DFT results

* MgLaNi2Bi2 (space group P-3m1, #164): PET-OMat-S (machine-learned potential) volume per atom 21.8 A^3/atom
* MgZrIrIn (space group F-43m, #216), +1.5% isotropic strain within the (001) plane: PET-OMat-S (machine-learned potential) E(ε) − E(0) 2.575 meV atom⁻¹, half-trace of the in-plane stress tensor (compression negative) 1.586 GPa
* ScBr2Cl (space group C2/m, #12): vdW-DF2 computed band gap 2.61 eV
* HfVPt2 (space group Imma, #74): HSE06 hybrid DFT computed band gap 0.00 eV
* Cd4SnSe5 (space group I4/mmm), +2% uniaxial strain along [110]: r2SCAN meta-GGA (remark: without LO-TO splitting) highest phonon wavenumber at q = 0 (without LO–TO splitting) 168 1/cm
* In2Al2N3Sb (space group Pm), +1.5% biaxial strain in the (100) plane: HSE06 hybrid DFT volume per atom 16.9 A^3/atom
* In2GaP3 (space group I-4m2), -1.5% biaxial strain in the (001) plane: DFT-LDA E(ε) − E(0) 3.795 meV atom⁻¹, half-trace of the in-plane stress tensor (compression negative) -1.686 GPa
* full-Heusler MnFe2Si: MS2 magnetic moment 0.75 μB per atom [measured: saturation moment per atom 0.44 μB (L2_1)]
* ordered In0.25Al0.75P0.25As0.75 (space group Pmm2, #25): DFT-LDA volume per atom 22.9 A^3/atom
* zeta-Ti4N3: r2SCAN meta-GGA volume per atom 10.7 A^3/atom
* zinc-blende ZnSe, uniaxial strain ∥ [111]: +3%, transverse dimensions constant: HSE06 hybrid DFT computed band gap 2.23 eV [measured: unstrained ZnSe (F-43m): band gap 2.8 eV (0 K)]
* Ga4BP5 (space group I-4, #82): PET-MAD-S 1.6 (machine-learned potential) C44 80.48 GPa, polycrystalline Poisson's ratio ν (Hill average) 0.215, Vickers hardness (empirical model) 9.657 GPa, polycrystalline P-wave velocity 6.579 km/s, polycrystalline shear wave velocity 3.965 km/s, elastic Debye temperature θD 496.7 K
* Te4AsP3Se2 (space group Cm): r2SCAN+D4+SOC formation enthalpy 0.10 eV atom⁻¹
* HfV2N (space group P4/nmm, #129), cell parameters taken from HfTa2N: r2SCAN meta-GGA (remark: doubtful) magnetic moment 0.25 μB per atom
* PdSn (space group Pnma): rMS-RPBEl volume per atom 19.3 A^3/atom [measured: volume 18.74 Å³/atom (diffraction)]
* Cs3RbPd2Te4 (space group C2): rev-vdW-DF2 computed minimum vertical band gap 0.927 eV
* Zr2PtPdAl2 (space group P-6m2, #187): PET-OMAD-S (machine-learned potential) lowest zone-center optical phonon frequency (negative if imaginary) 67.77 1/cm
* ordered Sn0.4Si0.6 (space group R3m, #160): HSE06 hybrid DFT formation enthalpy 0.15 eV atom⁻¹
* PbHg4Te3Se2 (space group C2/m, #12): r2SCAN meta-GGA (remark: without LO-TO splitting) highest phonon wavenumber at q = 0 (without LO–TO splitting) 140 1/cm
* LiTiPtIn (space group F-43m, #216): DFT-LDA formation enthalpy -0.73 eV atom⁻¹
* NbRuBi (space group F-43m): PET-OMat-S+D3(BJ) (machine-learned potential) volume per atom 20.4 A^3/atom
* BaPdGe3 (space group I4mm), at 1 GPa: MACE-MPA-0 (machine-learned potential) lowest zone-center optical phonon frequency (negative if imaginary) 84.55 1/cm
* L21 Co2FeAl, -2% isotropic strain within the (001) plane: r2SCAN meta-GGA computed band gap 0.00 eV
* NiCu2 (space group P-3m1, #164), +2.25% [11-20] uniaxial strain: MEAM (force field) volume per atom 11.6 A^3/atom
* Ca2ZnWO6 (space group I4/m, #87): r2SCAN meta-GGA lowest zone-center optical phonon frequency (negative if imaginary) -139.2 1/cm, relative permittivity εr (electronic contribution, averaged over directions) 4.494, long-wavelength refractive index n∞ averaged over polarisation directions 2.120
* Cs3RbSe2 (space group P-4m2), on the lattice of Cs3RbTe2: RS-DDH+SOC computed band gap 3.22 eV
* ordered Al0.5In1.5SSe2 (space group Cm, #8): GGA-PBEsol volume per atom 31.5 A^3/atom
* ordered Ga0.75Al0.25P (space group P-4m2, #115), +0.75% isotropic strain within the (001) plane: HSE06 hybrid DFT computed minimum vertical band gap 2.212 eV
* Pb6HgTe7 (space group I4/mmm, #139): HISS+SOC computed band gap 0.19 eV
* AgBiF4 (space group I4_1/amd, #141), +1.6% isotropic strain within the (001) plane: r2SCAN meta-GGA volume per atom 15.4 A^3/atom
* LaInF6 (space group Fm-3m, #225), +2% isotropic strain within the (001) plane: WC E(ε) − E(0) 9.841 meV atom⁻¹, half-trace of the in-plane stress tensor (compression negative) 3.577 GPa
* Fr5CuO2Po (space group P4/mmm, #123), uniaxial strain ∥ [110]: +1.5%, transverse dimensions constant: r2SCAN+rVV10 E(ε) − E(0) 0.874 meV atom⁻¹, uniaxial stress (+ tensile, − compressive) 0.442 GPa